First-principles data

tin silicide SnSi5 [I-4m2] by WC → calculated smallest direct gap 0.228 eV
stannite copper cadmium tin sulfide [I-42m], at 6 GPa by SCAN → calculated smallest direct gap 0.472 eV; vs experimental value: Cu2CdSnS4 (I-42m) at ambient pressure: band gap = 1.38 eV